formula  space group  case  method  remark  result  measured
monoclinic Sc₂AlIn₃N₆  C2/m  -  DFT (LDA)  -  computed band gap Eg 2.16 eV  -
rhombohedral Sc₂InGaO₆  R3  under uniaxial strain of +1.2% in the [112̄0] direction  MACE-MPA-0 (machine-learned potential)  -  average volume per atom 11.8 A^3/atom  -
hexagonal molybdenum mononitride (MoN)  P6₃/mmc  -  DFT-PBEsol  -  average volume per atom 9.8 A^3/atom  MoN (P63mc): volume = 10.01 Å³/atom (diffraction)
monoclinic NbCl₂Br₂  Cm  at a pressure of 3 GPa  vdW-DF2  -  computed band gap Eg 0.82 eV  -
monoclinic elemental sulfur (S)  C2/m  at a pressure of 4.5 GPa  DFT-PBEsol  doubtful  D(E) averaged from about 0.2 eV below to about 0.2 eV above EF 0.176 states/eV per atom; relative enthalpy ΔH vs. the P3221 polymorph 225.3 meV/atom  -
rhombohedral Fe₂Co₄InAl  R3̄m  +3.6% (0001) biaxial strain  DFT (LDA)  -  magnetization M 1.29 μB per atom  -
rhombohedral CuScAsCl  R3m  -  r2SCAN+D3(BJ)  -  Fermi-surface average of vF 3.801 10⁵ m/s; DOS spin polarization near EF 39.90 %; max. atomic spin moment ms 0.226 Bohr magnetons  -
Be3ZnS2Se2  R3m  -  PET-OMat-S (machine-learned potential)  -  average volume per atom 17.3 A^3/atom  -
Hg3STe2  P3m1  +1.5% uniaxial strain along [0001]  PBE+D3  -  lowest zone-centre optic mode frequency (negative when imaginary) 14.51 1/cm  -
orthorhombic lead zirconate titanate 50/50 (Pb₂ZrTiO₆)  Imm2  shear strain of +1.5% between the [001] and [010] directions  DFT-PBEsol  -  me* 0.91 m_e  -
rhombohedral HgZnSe₂  R3m  -  PET-OMat-S (machine-learned potential)  -  average volume per atom 27.1 A^3/atom  -
TiMoS4  P-6m2  +0.75% uniaxial strain along [1-100]  PBE+D3(BJ)  -  average volume per atom 17.8 A^3/atom  -
rhombohedral NaSn₂As₂  R3̄m  +1.5% (0001) biaxial strain  DFT (r2SCAN)  -  strain component in the direction normal to (0001) -0.921 %  -
cubic W₃Mn₂₀C₆  Fm3̄m  -  DFT-PBE  -  max. atomic spin moment ms 0.950 Bohr magnetons  -
In8Te2Se5S  -  sheet, +3% uniaxial strain in its plane, at right angles to a shortest lattice vector, other dimensions held  HSE06@PBE  -  computed band gap Eg 2.03 eV  -
tetragonal BST 50/50 (BaSrTi₂O₆)  P4/mmm  -  DFT (LDA)  -  average volume per atom 11.9 A^3/atom  -